DFT results

| Crystal | Symmetry | Case | Method | Remark | Atomic volume [Å3/atom] | experiment |
|---|---|---|---|---|---|---|
| ordered Ga1.5Al0.5NP | Cmm2 | - | optB88-vdW | - | 16.1 | - |
| CaMg5Se6 | C2/m | at 8 GPa | r²SCAN | - | 19.3 | - |
| TaVN2 | Pmm2 | - | optPBE-vdW | - | 10.0 | - |
| LaMn2AlGaB | P4mm | - | MS-PBEl | doubtful | 15.9 | - |
| NaTe | C2/m | - | PBEsol+D3 | - | 28.0 | - |
| Cd4Bi2O | I4/mmm | - | LDA | - | 22.3 | - |
| Ge2N2O | Imm2 | - | LDA | - | 13.6 | Ge2N2O (Cmc21): volume 13.68 Å³/atom (diffraction) |
| TiPtHg | P4/nmm | - | rMS-RPBEl | - | 17.6 | - |